DFT results

| crystal | symmetry | case | method | remark | result | measured |
|---|---|---|---|---|---|---|
| ordered HfSi$_{0.875}$Ge$_{0.125}$ | C2/m, No. 12 | - | PET-MAD-S 1.6 (machine-learned potential) | doubtful: it relaxed to a cell whose proportions differ from the given one's by over 8% | lowest zone-centre optic mode frequency (negative when imaginary) -134.4 cm⁻¹ | - |
| Ge$_{2}$Si | P3m1, No. 156 | +1.5% biaxial strain in the (0001) plane | DFT (r2SCAN) | - | calculated energy band gap 0.48 eV | - |
| FeCoNi$_{6}$ | P4/mmm, No. 123 | - | SevenNet-l3i5 (machine-learned potential) | - | formation energy per atom -0.03 eV atom⁻¹ | - |
| NaLi2NiF6 | P21/c | - | PBE+U | - | largest single-site spin moment (m$_{max}$) 2.330 μ_B | - |
| YLiOTe | P3m1, No. 156 | - | MACE-MPA-0 (machine-learned potential) | - | lowest zone-centre optic mode frequency (negative when imaginary) 74.10 cm⁻¹ | - |
| wurtzite Si$_{0.5}$Ge$_{0.5}$ | - | - | PET-OMat-S (machine-learned potential) | - | energy relative to the I-4m2 phase -317.2 meV atom⁻¹ | - |
| fct CoPt | - | spins alternating (100) planes | DFT (PBE) | - | V/N 13.4 Å³ per atom | CoPt (P4/mmm): volume 13.34 Å³/atom (diffraction) |
| La$_{2}$TiGaO$_{6}$ | P4/mmm, No. 123 | on the lattice of La2TiScO6 | DFT (PBE) | - | net spin moment 0.06 μB/atom | - |
| NbVN$_{2}$ | Pmm2, No. 25 | +0.75% biaxial strain in the (001) plane | PET-OMat-S (machine-learned potential) | - | E(ε) − E(0) 2.609 meV atom⁻¹; mean in-plane stress σ$_{∥}$ (positive = tensile) 5.467 GPa | - |
| WC3O8 | C2 | - | DFT (PBE) | - | formation energy per atom -0.95 eV atom⁻¹ | - |
| PbMnCl$_{2}$I$_{2}$ | - | freestanding sheet, +1.2% biaxial strain in its plane | DFT (PBEsol) | - | harmonic average of the effective mass of holes over crystal directions 1.938 m0; largest single-site spin moment (m$_{max}$) 4.412 μ_B; E(ε) − E(0) 1.230 meV atom⁻¹; mean normal membrane stress (tension positive) 0.393 N/m | - |
| ZrSiCSn | - | freestanding sheet | DFT (PBE) | - | calculated energy band gap 0.00 eV | - |